{"compound": "Al1 Ga1 In2 S6", "space_group": "R3", "method": "HSE06@PBE", "theoretical smallest direct gap [eV]": 1.680}
{"compound": "Ag3 Ir3 Mo2 W4", "space_group": "Pm", "system": "-3% biaxial strain in the (001) plane", "method": "DFT-LDA", "density of states within about 0.4 eV of the Fermi level [states/eV per atom]": 0.640}
{"compound": "Y2GaAl3N6", "space_group": "Cm", "system": "on the lattice of In2GaAl3N6", "method": "DFT (PBEsol)", "mean distance to the nearest neighbour [Å]": 1.931, "mean distance from the Y site to its 4 nearest neighbours [Å]": 2.208}
{"compound": "wurtzite InP", "space_group": "P63mc", "method": "CHGNet 0.3.0 (machine-learned potential)", "volume [Å³ per atom]": 26, "experiment": "InP (F-43m): volume = 25.41 Å³/atom (diffraction)"}
{"compound": "Pt1 Ru9", "space_group": "P-6m2", "system": "at 3 GPa", "method": "SevenNet-l3i5 (machine-learned potential)", "volume [Å³ per atom]": 14}
{"compound": "Mg1 S4 Se1 Zn4", "space_group": "R3m", "system": "-0.75% uniaxial strain along [1-100]", "method": "DFT-LDA", "mean transverse strain [%]": 0.234}
{"compound": "BAs", "space_group": "P63/mmc", "system": "+1% biaxial strain in the (0001) plane", "method": "r²SCAN+rVV10", "volume [Å³ per atom]": 19, "experiment": "unstrained BAs (F-43m): volume = 13.63 Å³/atom (diffraction)"}
{"compound": "K1 La1 O6 Sn2", "space_group": "P4/mmm", "system": "+1% biaxial strain in the (110) plane", "method": "DFT (PBE)", "mean electron mass [electron masses]": 0.19}
{"compound": "S5 Te3 V2 W2", "space_group": "Cm", "system": "+1.2% biaxial strain in the (100) plane", "method": "r²SCAN+D3(BJ)", "theoretical band gap [eV]": 0.0}
{"compound": "GaAlAs2", "space_group": "P3m1", "method": "DFT (PBEsol)", "volume [Å³ per atom]": 23}
{"compound": "Br1 Mn1 P1", "space_group": "Pca2_1", "system": "spins ferromagnetic", "method": "DFT-LDA", "density of states within about 0.4 eV of the Fermi level [states/eV per atom]": 0.671, "spin polarisation near the Fermi level [%]": -13.99, "largest spin moment on one atom [μB]": 3.311}
{"compound": "Hf1 O6 Sn1 Sr2", "space_group": "P4/m", "method": "SevenNet-0 (machine-learned potential)", "remark": "without LO-TO splitting", "top optical phonon [cm⁻¹]": 728}
{"compound": "tetragonal ZrO2", "system": "+1.5% biaxial strain in the (110) plane, other dimensions held", "method": "DFT (PBE)", "lowest optical phonon at the zone centre (negative if imaginary) [cm⁻¹]": 35.80, "mean electronic relative permittivity": 5.455, "long-wavelength refractive index (mean over directions)": 2.336, "experiment": "ZrO2 (tetragonal, P42/nmc): refractive index = 2.05 (film, visible region, approximate); unstrained ZrO2 (tetragonal, P42/nmc): electronic permittivity = 4.9 (orientation average)"}
{"compound": "Co1 Fe3", "space_group": "Cmmm", "method": "WC", "net moment [μB per atom]": 2.2, "experiment": "Fe0.75Co0.25 (alloy, Im-3m): saturation moment per atom = 2.45 μB (magnetization)"}
{"compound": "Al1 B2 N2 P1", "space_group": "Cm", "system": "-1.5% uniaxial strain along [001], other dimensions held", "method": "PBE+D3(BJ)", "static permittivity": 10}
{"compound": "CuPt-ordered InGaSb2", "space_group": "R3m", "system": "-1% biaxial strain in the (0001) plane", "method": "PET-OMat-S (machine-learned potential)", "lowest optical phonon at the zone centre (negative if imaginary) [cm⁻¹]": 31.83}